TiSn2O4 (P42/mbc) | DFT-HSE06 | computed least direct gap: 1.97 eV; vs lab value: band gap = 1.5 eV (powder, surface photovoltage spectroscopy)
BaTiO3 (Pnma) | DFT-HSE06 | computed least direct gap: 4.41 eV; vs lab value: BaTiO3 (tetragonal, P4mm): smallest direct gap = 3.05 eV (single crystal, 298 K, from k^2 extrapolation, optical absorption edge)
InSb2Se3S3 (Cm) | r²SCAN+rVV10 | magnetic moment: 0.00 μB per atom
Mg9Te2Se5S2 (Pmn21) | DFT-HSE06 | computed band gap: 2.32 eV
Li2HgS2 (Pna21) | DFT-HSE06 | computed band gap: 3.09 eV
Tl2Mg15Be15S32 (P-4) | r²SCANh | computed band gap: 1.25 eV
PbGd15O24 (R-3) | r²SCAN, at 300 K | density-of-states mass of the electrons: 2.55 mₑ | density-of-states mass of the holes: 4.69 mₑ
Sr2ZrGeO6 (I4/m) | SCAN | volume: 12.4 Å³ per atom